Computed values

Compound; Symmetry; Case; Functional; Remark; Result; experiment
V₂FeB₂; P4/mbm; -; r²SCAN with spin-orbit coupling in second variation; -; r2SCAN orbital moment on the atom with the largest magnetic moment 0.030 μ_B; -
hexagonal GST124; -; -; r²SCAN+rVV10; -; bulk modulus B_0 34 GPa; -
MgAgBi(311); F-43m; -; r²SCAN+rVV10; -; specific surface energy 0.78 J m-2; -
Ni2Ga; P63/mmc; (11-23) surface, no spin; r²SCAN; -; specific surface energy 2.02 J m-2; -
Fe13Ti7O30; P1; -; r²SCAN; -; "G 78 GPa; Young's modulus E 206 GPa"; -
SrH(OH); P4/nmm; -; HSE; -; calculated E_g (direct) 4.25 eV; -
TmMn₆Sn₆; P6/mmm; -; r²SCAN; 4f moments left out; "highest magnetic moment on any atom 3.62 μ_B; saturation magnetization 0.00 T; magnitude of the spin polarisation of the Fermi-level density of states 0.00 %; ferromagnetic stabilization energy relative to the lowest competing magnetic order -6 meV per magnetic atom"; -
TeSe₅; C2; -; r²SCAN+rVV10; -; formation enthalpy -0.01 eV atom⁻¹; -
HoMnSn₂; Pbam; -; r²SCAN; "4f moments left out; the magnetic order is undecided"; net magnetic moment μ 0.93 μB per atom; -
NiTeO₄; P2₁/c; -; DFT (HSE06); -; bandgap of the HSE06 calculation used as input to G0W0 2.67 eV; -
Sc3TiO6; Ia-3; -; r²SCAN; the magnetic order is undecided; net magnetic moment μ 0.10 μB per atom; -
Lu2Mo4O15; P21/c; gap: G0W0; the Bethe-Salpeter equation (on r²SCAN's bands); -; "BSE binding energy of the lowest singlet exciton 1.707 eV; energy of the first bright exciton relative to the lowest singlet exciton 663 meV; offset above S_1 of the lowest singlet exciton that is not optically dark 0.000 meV; singlet–triplet energy gap ΔE_ST 368.0 meV"; -
Ca2ZrO4; Pbam; (130) surface; r²SCAN; -; specific surface energy 1.26 J m-2; -
Th3B2C3; Cmmm; -; r²SCAN+rVV10; -; net magnetic moment μ 0.00 μB per atom; -
NaCuO; I4/mmm; -; HSE; -; calculated band-gap energy 2.69 eV; -
Co2Ge; Pnma; -; r²SCAN+DMFT at 600 K with a fixed double counting, paramagnetic; -; "band gap of the paramagnetic state from DMFT 0.0 eV; maximum DMFT instantaneous local moment √⟨m_z²⟩ 1.43 μ_B; maximum single-axis long-lived local moment of the paramagnetic phase from DMFT 0.34 μ_B"; Co2Ge (hexagonal, P63/mmc): band gap 0 eV (metallic, no gap)
MgPdTe; F-43m; -; the RPA on a second structure type (on r²SCAN's orbitals); -; RPA relative energy of the ZrBeSi-type structure 288 meV per atom; -
KPN₂; I-42d; -; HSE; -; calculated E_g (direct) 5.27 eV; -
LaAs2; P21/c; -; HSE; -; "calculated E_g (direct) 1.23 eV; calculated E_g (with SOC) 0.39 eV"; -
Pb5ZrTi4O15; Cmm2; -; r²SCAN+rVV10; -; "G 56 GPa; Young's modulus E 144 GPa"; -
CaCr₄C₄(100); I4/m; -; r²SCAN; -; work function Φ 2.64 eV; -
LuNi₂Ge₃; I4/mmm; -; r²SCAN; -; "G 60 GPa; Young's modulus E 154 GPa"; -
rock-salt manganese telluride; -; -; r²SCAN; -; "highest magnetic moment on any atom 4.41 μ_B; saturation magnetization 0.00 T; ferromagnetic stabilization energy relative to the lowest competing magnetic order -79 meV per magnetic atom"; MnTe (P63/mmc): ordered moment 4.62 μB (single crystal, for Mn, 2 K, single-crystal neutron diffraction)
AcBiSe(114); I4/mmm; -; r²SCAN+rVV10; -; specific surface energy 0.86 J m-2; -